Simulation summary

formula & symmetry & system & theory & remark & cell volume per atom [Å3/atom] & observed \\
\hline
wolframite-type InVO4 & P2/c & +0.8% biaxial strain in the (001) plane & GGA-PBEsol & - & 11 & unstrained InVO4 (Cmcm): volume 13.53 Å³/atom (diffraction) \\
Co-Mo compound Co$_5$Mo$_3$ & #123 & - & GGA-PBEsol & not the ground state; doubtful: the run may have ended in a false, metastable or unconverged electronic or spin state & 12 & - \\
Pr2Hf2O5S2 & I4/mmm & - & MACE-MPA-0 (machine-learned potential) & - & 18 & - \\
AgCu2AsSe4 & P-42m & - & r2SCAN meta-GGA & doubtful: it relaxed to a cell whose proportions differ from the given one's by over 8% & 22 & - \\